crystal & symmetry & theory & result & experiment \\
\hline
La$_{3}$NiRh$_{8}$ & R-3m & r2SCAN & average atomic basin volume of lanthanum from Bader analysis 19.7 Å³; average atomic basin volume of nickel from Bader analysis 14.2 Å³; average atomic basin volume of rhodium from Bader analysis 17.5 Å³ & - \\
ErGePd2 & Pnma & r2SCAN & K$_{0}$ 132 GPa & - \\
TlAg$_{2}$CaF$_{8}$ & P2/m & r2SCAN & Ag-site μ$_{spin}$ magnitude (incl. SOC) 0.32 μ_B; total spin magnetization with SOC 0.96 μB per formula unit & - \\
Sr2ScZrO6 & P21/c & r2SCAN & volume magnetization μ$_{0M}$ 0.084 T; spin polarisation at the Fermi level -100 % & - \\
V$_{2}$O$_{5}$ & Pbam & HSE06 & computed smallest direct gap 2.71 eV; computed E$_{g}$^SOC 2.64 eV & V2O5 (Pmmn): smallest direct gap 2.3 eV (powder, diffuse reflectance), band gap 2.23 eV \\
RbYCo$_{2}$Cl$_{8}$ & C2/m & HSE06 & highest Co on-site moment magnitude within atom-centered spheres 2.58 μ_B & - \\
Nb$_{3}$CSb & Cmcm & r2SCAN & 5p-projected electron count per Sb site in the occupied bands 3.4; occupied Sb 5p band centre relative to E$_{F}$ -4.28 eV & - \\
BaSrRhCu & R3m & r2SCAN+rVV10 & G 9.7 GPa; modulus of elasticity in tension 25.8 GPa; negative ratio of transverse to axial strain 0.33; calculated density 5.02 g/cm^3; bulk modulus of elasticity 23.0 GPa; universal anisotropy factor A$_{U}$ 6.5 & - \\
CuCdCl$_{4}$·4H$_{2}$O & P-1 & r2SCAN+U+rVV10 & average Cu Bader charge 1.18 e; average Cd Bader charge 1.23 e; average O Bader charge -1.23 e; average H Bader charge 0.64 e; average Cl Bader charge -0.64 e & - \\
Tl$_{3}$U$_{2}$VS$_{6}$ & C2/m & r2SCAN & m(U) 2.28 μ_B; m(V) 2.39 μ_B & - \\
C$_{26}$H$_{34}$N$_{4}$ & P-1 & r2SCAN+rVV10 & mean atomic volume 8 A^3/atom & volume 8.30 Å³/atom (173 K, diffraction) \\
V2OF5 & P1 & r2SCAN+U & 3d-projected electron count per V site in the occupied bands 2.9; VBM-referenced center of mass of the occupied V 3d partial DOS -3.08 eV; 2p-projected electron count per O site in the occupied bands 4.6; VBM-referenced center of mass of the occupied O 2p partial DOS -3.84 eV; 2p-projected electron count per F site in the occupied bands 5.6; VBM-referenced center of mass of the occupied F 2p partial DOS -4.93 eV & - \\